Computed values

Compound  Symmetry  Case  Theory  Volume per atom [A^3/atom]  experimental value
diamond (carbon)  -  -  MEAM (force field)  6  volume 5.67 Å³/atom (313 K, diffraction)
SnGe2Pb2  R3m  -  PBE  34  -
Al3NAs2  P3m1  -  r²SCAN  18  -
monoclinic hafnium dioxide  P21/c  biaxial ε∥ = +2%, (001) plane  PW91  12  unstrained HfO2 (P21/c): volume 11.53 Å³/atom (diffraction)
ordered Cd0.6Hg0.4Te  R3m  biaxial ε∥ = -2%, (100) plane  PBE  36  -
bcc elemental bismuth  -  -  PET-OMat-S (machine-learned potential)  33  Bi (R-3m): volume 35.07 Å³/atom (78 K, diffraction)
ordered BeSe0.25S0.75  P-43m  -  PBEsol  15  -
fluorite-type Al2Cu  Fm-3m  started as I4/mmm  LDA  15  Al2Cu (I4/mcm): volume 14.96 Å³/atom (diffraction)
CuPt  Cmmm  pressurized to 12 GPa  PBEsol  13  -
Co (cobalt metal)  Cmcm  -  LDA  10  Co (Fm-3m): volume 11.17 Å³/atom (diffraction)
PbSiC2  P3m1  P3m1 order with 38% unlike pairs  PET-OMat-S (machine-learned potential)  14  -
ZnIn2O4  Pnma  -  SevenNet-0 (machine-learned potential)  13  -